DFT results

Experimentally, Li2MoO4 (R-3) has a volume of 13.49 Å³/atom (150 K, diffraction). At the vdW-DF-C09 level, spinel-type lithium molybdate shows a volume of 10.7 Å³/atom. According to MS0, SnInBa₂P (space group P2₁/m) (on the lattice of Ba2GaSnP) has a calculated band gap of 0.00 eV.